DFT results

formula  symmetry  case  theory  remark  result  measured
EuGe2-type BaSi2  -  pressurized to 0.5 GPa  r2SCAN  without LO-TO splitting  highest zone-center phonon frequency 409 cm⁻¹  BaSi2 (orthorhombic, Pnma): highest zone-centre phonon = 486 cm⁻¹ (film, Raman microscopy)
MgBeSi2As4  I-4  -  SCAN0  -  calculated smallest direct gap 2.596 eV  -
Ag2InGaO4  Pmma  -  PBEsol  -  bulk modulus 136 GPa  -
InGa5Te3Se3  Cm  +2% uniaxial deformation along [010], cell otherwise fixed  HSE06+D3(BJ)  -  calculated smallest direct gap 1.485 eV; energy relative to the unstrained cell 2.929 meV/atom; uniaxial stress, positive in tension 1.715 GPa  -
HfSn3S3Se5  P3m1  -  rVV10  -  bulk modulus 35 GPa  -
MnGaGe  P4/nmm  -0.8% uniaxial strain along [100]  BEEF-vdW  doubtful  volume 15.4 Å³ per atom  -
Ru3Pt  Pm-3m  -  HSE06  -  volume 13.6 Å³ per atom  -
MgHgSi2As4  I-4  -  r2SCAN  -  density 5.089 g/cm³; mean distance to the nearest neighbour 2.431 Å; lattice constant a 5.900 Å; lattice constant c 10.89 Å; mean distance from the As site to its 4 nearest neighbours 2.498 Å  -
Ba3Au2Cu2As4  P-3m1  -  HSE06  -  calculated band gap 0.00 eV  -
AuHg2GaTe4  I-42m  -  HSE06  -  volume 32.5 Å³ per atom  -
Sn2Ge3SSe4  R3m  -  HSE06  -  volume 24.6 Å³ per atom  -
HfNbRuN3  P312  -  HISS  -  calculated band gap 0.00 eV  -
K2Pb2Se3  C2/m  -  HSE06  -  calculated band gap 1.82 eV  -
Tl2SBr5Cl  I4mm  -  LAK  -  volume 30.7 Å³ per atom  -
BiTe2  C2/m  -  PET-OMat-S (machine-learned potential)  -  formation energy -0.15 eV per atom  -
Cu2CrS4  P-42m  -2% biaxial strain in the (001) plane  LDA  without LO-TO splitting  highest zone-center phonon frequency 501 cm⁻¹  -
TaNbGe  I4mm  -  HSE06  -  calculated band gap 0.00 eV  -
CuAlSnSe4  I-4  -1% biaxial strain in the (001) plane  HSE06  -  volume 25.1 Å³ per atom  -
N  C2/c  at 6 GPa  HSE06+D3(BJ)  -  calculated smallest direct gap 9.033 eV  N2 (Pa-3): optical gap = 8.5 eV (film, 6 K, VUV absorption)
Ti2YS  R3m  constrained to the Ti2InS lattice  PBEsol  -  lowest optical phonon at the zone centre (negative if imaginary) 80.25 cm⁻¹  -
AgCuAl2  Cm  -  HSE06  doubtful: it includes the strain energy of another functional's geometry  formation energy -0.03 eV per atom  -
V2GeSn  Pmm2  -  PBEsol  -  lowest optical phonon at the zone centre (negative if imaginary) -136.1 cm⁻¹  -
CoRh2Ni3Zn6  Immm  -  LDA  doubtful: it includes the strain energy of another functional's geometry  formation energy -0.29 eV per atom  -
Cd3Hg2Te5  I-4m2  -  r2SCAN  -  lattice constant a 4.652 Å; lattice constant c 32.69 Å; density 6.463 g/cm³; mean distance to the nearest neighbour 2.841 Å  -